According to optPBE-vdW, hexagonal Ba₃NAs [P6₃/mmc] has a harmonic average of the effective mass of holes over crystal directions of 0.267 m_0.
According to PET-OMAD-S (machine-learned potential), GeS2 [Fdd2] (-0.8% uniaxial strain along [010]) has a minimum optical phonon frequency ω_min at the Γ point (imaginary modes negative) of 42.72 cm^-1.
According to WC, monoclinic Ba₂LaTaO₆ [C2/m] has a calculated band-gap energy of 3.59 eV.
At the LDA+SOC level, Sr2PtH4 [I4/mmm] (+2% biaxial strain in the (001) plane) (remark: without LO-TO splitting) shows a highest phonon wavenumber at q = 0 (without LO–TO splitting) of 2010 cm^-1.
According to PET-MAD-S 1.6 (machine-learned potential), monoclinic Ti₂MoGe₂ [C2/m] has a formation energy of -0.25 eV atom⁻¹.
According to DFT-LDA, trigonal GaBP₂ [P3m1] (-1.5% isotropic strain within the (0001) plane) has an E(ε) − E(0) of 5.739 meV atom⁻¹ and a mean biaxial stress (tension positive) of -4.160 GPa.
At the DFT-LDA level, BaMg2Cu2 [I4/mmm] shows a calculated band-gap energy of 0.00 eV.
At the GGA-PBEsol level, tetragonal Zr₂Au₃Ag [P4mm] (remark: without LO-TO splitting) shows a highest phonon wavenumber at q = 0 (without LO–TO splitting) of 205 cm^-1.
At the r2SCAN+rVV10 level, Rh2O3(II)-type gallium oxide (ε_[001] = -1%, uniaxial) shows a volume per atom of 9.3 Å³ per atom. In the lab, unstrained Ga2O3 (C2/m) shows a volume of 10.44 Å³/atom (273 K, diffraction).
According to HSE06 hybrid DFT, SrCaPI [R3m] (on the lattice of SrCaAsI) has a calculated min. direct gap of 2.748 eV.
At the EAM (force field) level, hexagonal ZrPtAl [P6₃/mmc] shows an elastic stiffness constant C44 of 20.26 GPa, a Poisson's ratio νH in the Hill approximation of 0.388, a polycrystalline longitudinal sound velocity of 4.271 km/s, a polycrystalline shear wave velocity of 1.825 km/s and a θD from the mean sound velocity of 230.8 K.
At the r2SCAN meta-GGA level, MgHg3RhNi [C2/m] shows a volume per atom of 20.0 Å³ per atom.
At the SevenNet-l3i5 (machine-learned potential) level, B19 nitinol (remark: doubtful: it relaxed to a cell whose proportions differ from the given one's by over 8%) shows a volume per atom of 13.4 Å³ per atom. When TiNi (P21/m) is measured, the volume is 13.68 Å³/atom (diffraction).
According to N12, cubic Al₃InN₄ [P4̄3m] has a static dielectric constant of 9.5.
At the GGA-PBEsol level, rhombohedral Mg₃Cu₃In [R3̄m] (lattice parameters set to Mg₃Rh₃In values) (remark: doubtful) shows a density of states within about 0.2 eV of the Fermi energy of 0.322 states/eV per atom.
At the GGA-PBEsol level, rhombohedral Al₂PSb [R3m] (under an applied pressure of 4 GPa) shows a (V − V0)/V0 of -5.267 %.